According to r²SCAN, Zn$_{3}$TlPAs$_{2}$ (P$\bar{6}$m2, No. 187) (+1% isotropic strain within the (0001) plane) has a lattice parameter a of 3.992 Å, a lattice constant c of 11.10 Å, a mass per unit volume of 6.303 g/cm3, a mean nearest-neighbour distance of 2.514 Å, a minimum distance from P to its nearest neighbors of 2.305 Å and a maximum distance from P to its first-shell neighbors of 2.413 Å.
According to SevenNet-0 (machine-learned potential), Ba$_{2}$SrHf$_{3}$O$_{9}$ (Cmmm, No. 65) has a formation enthalpy of -3.41 eV/atom.
According to r²SCAN, tetracobalt nitride (P$\bar{4}$3m, No. 215) has a theoretical band gap E$_{g}$ of 0.00 eV.
At the GGA-PBEsol level, gamma-Si3N4 (Fd-3m) (+2.4% biaxial strain in the (001) plane, other dimensions held) shows a CBM effective mass of 0.38 m_e. As measured, Si3N4 (amorphous) has an electron mass of 0.5 m_e (film, approximate value).
According to RPBE, a sheet of BiInSeTe$_{2}$ has a theoretical band gap E$_{g}$ of 0.73 eV.
At the r²SCAN+rVV10 level, calcite-type scandium orthoborate shows an atomic volume of 9.9 A^3/atom. Experiment gives it a volume of 9.93 Å³/atom (diffraction).
At the r²SCAN level, ThCu2Ge2 (P4/nmm) shows a formation enthalpy of -0.52 eV/atom.
According to GGA-PBEsol, BaPbSn$_{2}$O$_{6}$ (P4/mmm, No. 123) (uniaxial [100] strain of +0.5%) has an atomic volume of 13.9 A^3/atom.